With DFT-HSE06, we obtain for Al2 As1 P1 (I-42d, no. 122) a computed band-gap energy of 2.2 eV.
With DFT-PBE, we obtain for B1 potassium fluoride (at a pressure of 15 GPa) a computed band-gap energy of 7.5 eV. Experimentally, KF (NaCl structure, Fm-3m) at ambient pressure has a band gap of 11.0 eV (approximate value).
Calculations on 2H-SiC (P63mc) with PBE0@PBE yield a computed band-gap energy of 3.8 eV. In the lab, SiC (P63mc) shows a band gap of 3.2 eV (2H).
With PBE0, we obtain for γ-copper monobromide (F-43m, no. 216) a computed band-gap energy of 2.1 eV. In the lab, CuBr (F-43m) shows a band gap of 2.91 eV (zinc blende, 300 K).
Calculations on carbon (Fd-3m, no. 227) (+1.6% biaxial strain in (001), no Poisson relaxation) with PBE0 yield a computed band-gap energy of 5.6 eV. Experimentally, unstrained C (diamond, Fd-3m) has a band gap of 5.5 eV (298 K).
Calculations on wurtzite boron monophosphide with HSE06@PBE yield a computed band-gap energy of 1.7 eV. Experiment gives BP (F-43m) a band gap of 2.0 eV (298 K).
Calculations on rhombohedral tetraaluminium tricarbide (R-3m, no. 166) with DFT-HSE06 yield a computed band-gap energy of 2.2 eV. In the lab, it shows a band gap of 2.3 eV (single crystal, optical absorption).
Calculations on caesium silver bismuth chloride double perovskite with HSE06@PBE yield a computed band-gap energy of 2.9 eV. In the lab, it shows a band gap of 2.77 eV (elpasolite (double perovskite), powder, indirect).
With DFT-HSE06, we obtain for rock-salt strontium monosulfide (Fm-3m, no. 225) a computed band-gap energy of 3.4 eV. When SrS (Fm-3m) is measured, the band gap is 4.1 eV.
Calculations on Al1 B1 N1 P1 (P3m1, no. 156) with GW (G₀W₀@PBE) yield a computed band-gap energy of 2.1 eV.
Calculations on InAlN2 (P3m1) with HSE06@PBE yield a computed band-gap energy of 2.1 eV. In the lab, Al0.5In0.5N (alloy, wurtzite, P63mc) shows an optical gap of 2.56 eV (film, sputtered on sapphire, degenerate n-type 10^20-10^21 cm-3, Burstein-Moss shifted).
With HSE06@PBE, we obtain for Li8 O3 S1 (Pm-3m, no. 221) a computed band-gap energy of 4.7 eV.